First-principles data

We ran DFT-r2SCAN on ScCoH3 in Cmcm and found that its energy of formation is -0.50 eV per atom.

When Li2MgBr4 in I-42m is calculated with DFT-r2SCAN, the electronic permittivity is 2.74.

We ran DFT-HSE06 on K3Au3As2 in R-3m and found that its calculated least direct gap is 1.61 eV.

We ran r2SCAN+rVV10, from the Fermi surface on NiPtTe2 in R3m and found that its mean plasma frequency is 5.66 eV.

When MoONCl in P21/m is calculated with r2SCAN+D4, the density is 3.63 g/cm³.

We ran r2SCAN with independent particles and HSE06's gap, where absorption reaches 1 per μm on Hg6(PF6)Te4F3 in R3 and found that its photon energy at which absorption reaches 1 per μm is 3.83 eV.

As measured, KAlO2 (Pbca) has a volume of 14.35 Å³/atom (300 K, diffraction). When potassium metaaluminate in Ima2 is calculated with r2SCAN+rVV10, the volume is 14.2 Å³ per atom.

When CsAgCdS2 in Cmme is calculated with r2SCAN+rVV10, the net moment is 0.00 μB per atom.

We ran the Bethe-Salpeter equation (on r2SCAN's bands, from G0W0's gap) on disodium ditungstate in P-1 (gap: G0W0) and found that its calculated photon energy of the first bright exciton (counted from G0W0's gap) is 4.68 eV.

When La2OsI2 in R-3m is calculated with vdW-DF3-opt2, the energy of formation is -0.80 eV per atom.

We ran DFT-HSE06 on LaBiO4 in C2/c and found that its calculated band gap is 2.22 eV.

We ran r2SCAN+rVV10 on CsMg2BiTe in I4mm and found that its net moment is 0.00 μB per atom.

We ran optB86b-vdW on InAlAs2 in R3m and found that its density is 4.70 g/cm³ and its energy above competing phases is 27 meV/atom.

When GST-225 in R-3m (start: r²SCAN) is calculated with derived from G0W0@r2SCAN, the calculated mismatch between the G0W0 gap and 0.8 eV is 0.09 eV.

When MgZrS2 in P4/mmm is calculated with DFT-r2SCAN, the largest atomic moment is 0.44 μB, the magnetisation is 0.00 T, the size of the spin polarisation at Fermi level is 0.0 % and the lead of parallel spins over the best other order is -33 meV per magnetic atom.

When Heusler LiPd2Si is calculated with DFT-r2SCAN, the energy of formation is -0.68 eV per atom.